At the r2SCAN level, LiF (P63/mmc) shows a volume of 8.1 Å³ per atom. In experiments on LiF (Fm-3m), the volume is 8.17 Å³/atom (diffraction).
According to HSE06, ZnSiN₂ (P3m1) has a theoretical least direct gap of 2.09 eV, a density of 4.64 g/cm³ and an energy above competing phases of 471 meV/atom.
According to HSE06, Ga2SeS (P321) has a theoretical band gap of 2.26 eV.
According to r2SCAN+D4, the AgTe (11-22) surface (P-3m1) has a surface energy of 0.00 J/m².
According to r2SCAN+U, scaled to measurement, Ca₄Be₃(SeO₄)F₁₂ (P1) has an energy of Mn²⁺'s emission from r2SCAN+U of 2.31 eV.
According to r2SCAN+rVV10, LiMgTeBr (Pca2₁) has a density of 3.40 g/cm³, an energy above competing phases of 54 meV/atom and a cohesive energy of 3.18 eV/atom.
According to r2SCAN0, Ba35MgO36 (P3m1) has a net magnetic moment of 0.00 μB per atom.
At the r2SCAN level, TiGeO₄ (I-4m2) shows a density of 4.65 g/cm³, an energy above competing phases of 57 meV/atom and a cohesive energy of 5.84 eV/atom.
At the r2SCAN level, the SrCa₂N₂ (20-1) surface (C2/m) shows a surface energy of 0.70 J/m².
According to HSE06, Ti₈Ge₁₆O₄₇Se (P1) has a theoretical band gap with spin-orbit coupling of 3.84 eV, a density of 4.18 g/cm³ and an energy above competing phases of 48 meV/atom.
At the r2SCAN+rVV10 level, Li₄HgCdSn₂S₈ (P1) shows a bulk modulus of 40 GPa.
According to r2SCAN, KIr₂PtGa₄ (P4/mmm) has a formation energy of -0.34 eV per atom.